Measurements on the (110) surface of ZnTe (F-43m) find an ionisation energy of 5.76 eV ((110) face).
Q: What does DFT-HSE06 give for a (110)-oriented surface of ZnTe (4.2-Å-thick slab)?
A: The ionization energy is 5.79 eV.

Q: What does DFT-PBE give for a (010)-oriented surface of Al₂AsP (Pmc2₁) (20.4-Å-thick slab)?
A: The ionization energy is 5.35 eV.

Task: estimate the PBE+D3(BJ) result for a free-standing 2D crystal of Cd₂SbPS₆ (Cm) (2-layer slab) (remark: doubtful).
Answer: ionization energy 5.95 eV

Q: What does rev-vdW-DF2 give for a free-standing 2D crystal of SnSb₂Te₄ (R3̄m) (1L)?
A: The ionization energy is 5.09 eV.

Q: What does HSE06@PBE give for a (100)-oriented surface of In₂GaN₃ (Cmc2₁) (10.4-Å-thick slab)?
A: The ionization energy is 5.89 eV.

Q: What does revPBE give for a (001)-oriented surface of NiWO₄ (P2/c) (7.4-Å-thick slab)?
A: The ionization energy is 6.93 eV.

Task: estimate the HSE06@PBE result for the (0001) surface of Lu2S3 (R-3c) (6.0 Å film).
Answer: ionization energy 5.42 eV

Q: What does DFT-PBE give for a (110)-oriented surface of chalcopyrite CuGaSe₂ (I4̄2d) (5.9-Å-thick slab)?
A: The ionization energy is 5.08 eV.

Task: estimate the HSE06@PBE result for a free-standing 2D crystal of Ga₃SeS₂ (C2/m) (1L).
Answer: ionization energy 6.56 eV

Task: estimate the PBE+D3 result for a (110)-oriented surface of MgCdSe₂ (I4̄2d) (4.2-Å-thick slab).
Answer: ionization energy 6.05 eV

Q: What does HSE06@PBE give for a (100)-oriented surface of CdZnO₂ (Pmn2₁) (8.5-Å-thick slab)?
A: The ionization energy is 7.14 eV.

Task: estimate the DFT-PBEsol result for a (001) film of HfO2 (about 8 Å thick, with Si for the outermost Hf).
Answer: ionization energy 7.28 eV

Task: estimate the HSE06@PBE result for a (100)-oriented surface of CaLaAlO₄ (I4mm) (9.3-Å-thick slab).
Answer: ionization energy 5.56 eV

Task: estimate the PBE+D3(BJ) result for a free-standing 2D crystal of W₂Mo₂S₅Te₃ (Cm) (1L) (remark: doubtful).
Answer: ionization energy 4.93 eV

Q: What does DFT-PBE give for a (100)-oriented surface of Cs₅ClBr₄ (I4/m) (16.9-Å-thick slab)?
A: The ionization energy is 5.16 eV.

Q: What does DFT-PBEsol give for a (110)-oriented surface of Ba₂S₃ (I4₁md) (8.3-Å-thick slab)?
A: The ionization energy is 4.46 eV.

Q: What does DFT (LDA) give for a (010)-oriented surface of In₂Ga₂P₃Bi (Cm) (10.2-Å-thick slab)?
A: The ionization energy is 4.88 eV.

Q: What does DFT-PBEsol give for a (010)-oriented surface of Ge₃SSeTe (Cm) (7.9-Å-thick slab)?
A: The ionization energy is 4.86 eV.

Q: What does DFT-r2SCAN give for the (11-20) surface of GaAlNP (P3m1) (5.2 Å film)?
A: The ionization energy is 5.56 eV.

Measurements on SnO2 (P42/mnm) find an ionisation energy of 7.9 eV (valence band maximum relative to vacuum).
Task: estimate the DFT-PBE result for a (001)-oriented surface of rutile SnO₂ (4.9-Å-thick slab).
Answer: ionization energy 6.23 eV

Task: estimate the DFT-HSE06 result for a (112̄0)-oriented surface of Mg₂AsCl (R3m) (4.4-Å-thick slab).
Answer: ionization energy 5.80 eV

Task: estimate the DFT-r2SCAN result for a neutral S vacancy (next to 2 Mo and 1 Nb) in a sheet of NbMoReS6 (27-atom cell).
Answer: ionization energy 5.85 eV

Q: What does DFT (LDA) give for a free-standing 2D crystal of SnTe (R3̄m) (2-layer slab)?
A: The ionization energy is 4.34 eV.

Task: estimate the DFT-PBEsol result for the (11-20) surface of In3P2As (P3m1) (8.4 Å film).
Answer: ionization energy 5.12 eV

Q: What does revTPSS give for a (111)-oriented surface of cubic Ag₂O (11.1-Å-thick slab)?
A: The ionization energy is 4.88 eV.

Task: estimate the DFT (LDA) result for a (112̄0)-oriented surface of Ga₃PAsSb (P3m1) (4.1-Å-thick slab).
Answer: ionization energy 5.29 eV

Q: What does rev-vdW-DF2 give for a (110)-oriented surface of ScAlN₂ (P4/mmm) (4.3-Å-thick slab)?
A: The ionization energy is 3.79 eV.

Q: What does r2SCAN+D3(BJ) give for a free-standing 2D crystal of brucite (MgH₂O₂) (1L)?
A: The ionization energy is 4.73 eV.

Q: What does DFT-PBE give for a (001)-oriented surface of HfZrO₄ (P2₁/c) (10.7-Å-thick slab)?
A: The ionization energy is 6.50 eV.

In the lab, GaTe (C2/m) shows an ionisation energy of 4.95 eV.
Q: What does r2SCAN+D3(BJ) give for a free-standing 2D crystal of hexagonal GaTe (3-layer slab)?
A: The ionization energy is 4.96 eV.

Experimentally, Bi2Te3 (R-3m) has an ionisation energy of 5.3 eV (photoemission threshold).
Task: estimate the vdW-DF-cx result for a free-standing 2D crystal of Bi₂Te₃ (R3̄m) (2-layer slab).
Answer: ionization energy 5.07 eV

Q: What does DFT (LDA) give for a free-standing 2D crystal of PbF₄ (I4/mmm) (3-layer slab)?
A: The ionization energy is 10.77 eV.